{"formula": "Ba₃V₂O₈", "sg": "R3̄m, No. 166", "xc": "DFT-r2SCAN", "remark": "the highest polar mode's", "TO phonon at Γ [cm⁻¹]": 872}
{"formula": "L12 LaPd3", "sg": "Pm-3m", "xc": "DFT-HSE06", "volume [Å³/atom]": 18.5, "experimental value": "volume = 18.85 Å³/atom (diffraction)"}
{"formula": "YbAl2", "sg": "Fd-3m", "xc": "r²SCAN-L", "formation energy [eV/atom]": -0.48}
{"formula": "PbCl2-type BaBr₂", "case": "geometry optimized at the r²SCAN+rVV10 level", "xc": "G₀W₀@r²SCAN, plus r²SCAN's shift by spin-orbit coupling", "computed band gap [eV]": 6.61}
{"formula": "Heusler Ni₂HfAl", "xc": "DFT (LDA)", "lattice constant a [Å]": 5.962, "experimental value": "a = 6.081 Å (Cu2MnAl type)"}
{"formula": "C15 HfV₂", "xc": "DFT-PBEsol", "longitudinal speed of sound [km/s]": 4.02, "transverse speed of sound [km/s]": 0.572, "Debye temperature [K]": 77.1, "experimental value": "Debye temperature = 187 K (Laves phase, calorimetric)"}
{"formula": "BaZnP₂O₇", "sg": "P1̄, No. 2", "xc": "PBE+D3", "static dielectric constant": 9.6}
{"formula": "2H-MoSe2", "sg": "P63/mmc", "xc": "DFT-PBEsol", "lattice constant a [Å]": 3.269, "lattice constant c [Å]": 13.123, "experimental value": "a = 3.287, c = 12.925 Å (drysdallite)"}